Computed values

Calculations on K2TiSi3O9 [P63/m] with an optimally tuned hybrid yield a theoretical band gap of 6.80 eV.
Calculations on KCaGd3Y2O5Cl6 [P31m] with HSE06 yield a theoretical band gap of 1.50 eV.
Calculations on K2ZnP [R-3m] with HSE06 yield a theoretical band gap of 1.82 eV.
With HSE06, we obtain for monoclinic TaCuO3 [C2/m] a theoretical band gap of 2.88 eV. In the lab, TaCuO3 (R-3c) shows a band gap of 2.23 eV (powder, diffuse reflectance).